Calculated properties

Formula & Symmetry & System & experimental value & Theory & Remark & Result \\
\hline
alpha-PbO2-type GeO$_{2}$ & - & +1.5% equibiaxial strain in (001) & unstrained GeO2 (rutile, P42/mnm): band gap = 4.68 eV (10 K, optical absorption) & WC & - & calculated smallest direct gap 1.814 eV \\
YZr3 & P4/mmm & - & - & DFT (r2SCAN) & - & unit cell dimension a 3.197 angstrom; c-axis lattice parameter 9.991 angstrom; crystal density 5.895 g/cm3; mean NN distance 3.183 angstrom \\
BaTe3 & Cmcm & - & - & M06-2X & - & calculated bandgap 2.5 eV \\
LuMgNO & P4/mmm & +3% biaxial strain in the (110) plane & - & rSCAN & - & E$_{strain}$ 23.01 meV atom⁻¹; mean in-plane stress σ$_{∥}$ (positive = tensile) 10.00 GPa \\
Ge$_{12}$Si$_{3}$Sn & P3m1 & -1.5% equibiaxial strain in (0001) & - & PET-MAD-S 1.6 (machine-learned potential) & - & E$_{strain}$ 4.905 meV atom⁻¹; mean in-plane stress σ$_{∥}$ (positive = tensile) -2.330 GPa \\
IrMgPtTi & F$\bar{4}$3m & - & - & DFT (r2SCAN) & - & atomic volume 15 Å³ per atom \\
AuInSn$_{2}$ & I4/mmm & - & - & DFT (r2SCAN) & - & atomic volume 24 Å³ per atom \\
InAlP2 & I-42d & - & InAlP2 (alloy, F-43m): refractive index = 2.9251 (film, at 1735.21 nm, spectroscopic ellipsometry at 1.735 µm) & DFT (r2SCAN) & - & ⟨ε$_{∞}$⟩ 8.358; directionally averaged long-wavelength refractive index 2.891 \\
GaHfZr$_{4}$ & P4/mmm & - & - & HISS+SOC & - & mean density of states in a window of roughly ±0.2 eV centred on E$_{F}$ 0.834 states/eV per atom \\
Br$_{3}$INV & P$\bar{1}$ & using the VNICl$_{3}$ cell parameters & - & rVV10 & - & mean NN distance 2.110 angstrom; mean first-shell distance ⟨R⟩ for the Br site 2.494 angstrom \\
Mo$_{2}$N & R$\bar{3}$m & - & - & HISS & without LO-TO splitting & highest Γ-point phonon frequency 687 cm-1 \\
TiNb2N3 & P63mc & - & - & PET-OMAD-S (machine-learned potential) & - & elastic stiffness coefficient c$_{44}$ 50.01 GPa; ν$_{VRH}$ 0.406; aggregate compressional wave velocity V$_{P}$ 6.783 km s⁻¹; polycrystalline transverse sound velocity 2.695 km s⁻¹; Debye characteristic temperature from elastic data 391.0 K \\